DFT results

formula	symmetry	method	V/N [Å³ per atom]	measured
Sc2AgAu2Zn3	P-4m2	r²SCAN	16.9	-
C5H6O4S3	C2/c	r²SCAN+rVV10	11.2	volume 11.83 Å³/atom (293 K, diffraction)
C2H8BiGeNS4	P21	r²SCAN+rVV10	13.7	-
SnY5	Cmmm, #65	r²SCAN	30.3	-
Ca3Se2S	P-3m1, #164	r²SCAN+rVV10	24.8	-
Bi2CaO5	Pbca, #61	r²SCAN	15.4	-
Hf6FeSe2	P-62m	r²SCAN	18.6	-
antiperovskite Mn3PdN	Pm-3m	r²SCAN	12.6	volume 12.60 Å³/atom (diffraction)
Nb10Si7	P-31m, #162	r²SCAN	16.0	-
NiSr3	Pnma, #62	r²SCAN	38.2	-
Ni3Sc2	Immm, #71	r²SCAN	14.9	-
TiCrCuS4	P2/m, #10	r²SCAN	16.9	-